{"compound": "TlGaTe2", "space_group": "I4/mcm", "method": "r²SCAN", "E_form [eV atom⁻¹]": -0.46}
{"compound": "SnRbCsI6", "space_group": "F-43m", "method": "PBEsol", "remark": "doubtful", "shear modulus (VRH average) [GPa]": 3.06, "VRH Young's modulus [GPa]": 8.45, "Poisson's ratio (Voigt–Reuss–Hill average)": 0.381}
{"compound": "ZnNiTe2", "space_group": "P-3m1", "method": "PBEsol", "E_form [eV atom⁻¹]": -0.12}
{"compound": "GeSi2(001) surface", "space_group": "C2/m", "system": "10.1 Å film, hydrogen-capped", "method": "optB86b-vdW", "remark": "doubtful: it includes the strain energy of another functional's geometry", "surface formation energy with respect to the bulk and H2 molecules [J/m2]": 0.536}
{"compound": "Ge2SiC(11-20) surface", "space_group": "R3m", "system": "5.3 Å film", "method": "rSCAN", "remark": "doubtful", "electronic DOS in a window of about ±0.2 eV centered on the Fermi energy [states/eV per atom]": 0.120}
{"compound": "La-123", "space_group": "Pmmm", "system": "substitutional S on the O site (site 4 of 4), 1 in 14", "method": "PBE", "substitution energy [eV]": 2.55}
{"compound": "ordered In0.8Ga0.2P", "space_group": "Imm2", "method": "PBEsol", "electron effective mass m* [m_0]": 0.06}
{"compound": "TiTaW2Mo4", "space_group": "R-3m", "system": "Fe substituting for Ti, 1 in 4", "method": "LDA", "remark": "doubtful", "net μ_spin per cell [μB]": 1.712}
{"compound": "Pt3TeSSe4", "system": "sheet", "method": "rev-vdW-DF2", "E_form [eV atom⁻¹]": -0.25}
{"compound": "CdCaF4(100) surface", "space_group": "Pmmn", "system": "5.8 Å film", "method": "PBE+D3", "computed Eg [eV]": 3.61}
{"compound": "Pd3Ir", "space_group": "Pm-3m", "method": "PET-OMat-S (machine-learned potential)", "isotropic aggregate VS [km/s]": 2.261, "Debye temperature from elastic wave velocities [K]": 306.3}
{"compound": "Fe2PtPd", "space_group": "Pmmm", "system": "(110) surface, 4.3 Å film", "method": "PBE", "remark": "doubtful: it includes the strain energy of another functional's geometry", "γ_surf [J/m2]": 1.62}
{"compound": "4H-gallium selenide", "system": "nanosheet, 2 layers", "method": "PBE0@PBE", "computed Eg^dir [eV]": 3.063, "experiment": "GaSe (P63mc): band gap 2.3 eV (film, 3 layers, 77 K, scanning tunnelling spectroscopy)"}
{"compound": "MoWS2Se2", "space_group": "P-6m2", "system": "substitutional Cr on the Mo site, 1 in 4", "method": "PBE+D3(BJ)", "remark": "doubtful", "a-axis length [Å]": 3.200, "c lattice constant [Å]": 12.45, "⟨dNN⟩ (dopant site, 6-fold coordination) [Å]": 2.439, "ΔV/V (per-atom volumes) [%]": -0.786}
{"compound": "ilmenite-type zinc metatitanate", "space_group": "R-3", "system": "substitutional Sb on the Ti site, 1 in 8", "method": "revPBE", "net μ_spin per cell [μB]": 1, "maximum site-projected spin moment [μB]": 0.191}
{"compound": "r-boron nitride", "space_group": "R3m", "system": "nanosheet, 5 layers", "method": "HSE06@PBE", "remark": "doubtful", "IP [eV]": 6.13}
{"compound": "CSi7", "space_group": "P-4m2", "system": "neutral Si-on-C antisite, 32-atom cell, C-rich", "method": "PET-MAD-S 1.6 (machine-learned potential)", "energy of formation [eV]": -1.63}
{"compound": "InGa2Al3N6", "space_group": "P3m1", "system": "neutral In interstitial, 36-atom cell, from the pure elements", "method": "PBE+D3(BJ)", "remark": "doubtful: it includes the strain energy of another functional's geometry", "energy of formation [eV]": 7.00}
{"compound": "ordered Hf0.75Ti0.25S2", "space_group": "P2/m", "system": "nanosheet, 2 layers", "method": "PBE+D3(BJ)", "IP [eV]": 6.17}
{"compound": "PtTe2", "space_group": "P-3m1", "system": "P substituting for Te, 1 in 18", "method": "PBE", "substitution energy [eV]": 0.45}
{"compound": "HfTaAlC", "space_group": "P-3m1", "system": "neutral Al-on-Ta antisite, 32-atom cell", "method": "LDA", "electronic DOS in a window of about ±0.4 eV centered on the Fermi energy [states/eV per atom]": 0.345}
{"compound": "SnNbSe2Te2", "space_group": "P2/m", "method": "PBE+D3(BJ)", "average spacing between adjacent layers [Å]": 6.118}
{"compound": "NbScSi4(110) surface", "space_group": "F222", "system": "6.4 Å film", "method": "PBEsol", "WF [eV]": 4.08}
{"compound": "4H-silicon carbide(10-10) surface", "system": "5.3 Å film, hydrogen-capped", "method": "HSE06@PBE", "computed Eg^dir [eV]": 4.214, "experiment": "bulk SiC (3C, F-43m): smallest direct gap 6.0 eV (298 K)"}